CsCl-type ZrCo: theory against experiment

### Bulk modulus
| source | value | notes |
|---|---|---|
| DFT-PBEsol | 133 GPa | calculated |
| DFT (r2SCAN) | 133 GPa | calculated |
| measured | 140 GPa | polycrystal, 296 K, ultrasonic |

### Volume
| source | value | notes |
|---|---|---|
| DFT (r2SCAN) | 16.53 Å³/atom | calculated |
| hybrid DFT (HSE06) | 17.04 Å³/atom | calculated |
| HSEsol | 16.48 Å³/atom | calculated |
| vdW-DF-cx | 15.5 Å³/atom | calculated |
| DFT (LDA) | 14.97 Å³/atom | calculated |
| the RPA on the volume (on r²SCAN's orbitals) | 16.29 Å³/atom | calculated |
| rev-vdW-DF2 | 15.82 Å³/atom | calculated |
| rVV10 | 16.56 Å³/atom | calculated |
| PBE0 | 17.06 Å³/atom | calculated |
| DFT-PBEsol | 15.43 Å³/atom | calculated |
| B3LYP | 17.32 Å³/atom | calculated |
| revTPSS | 15.9 Å³/atom | calculated |
| BLYP | 16.91 Å³/atom | calculated |
| DFT-PBE | 16.3 Å³/atom | calculated |
| measured | 16.09 Å³/atom | diffraction |

### Shear modulus
| source | value | notes |
|---|---|---|
| DFT-PBEsol | 37 GPa | calculated |
| DFT (r2SCAN) | 67 GPa | calculated |
| measured | 49.2 GPa | polycrystal, 296 K, ultrasonic |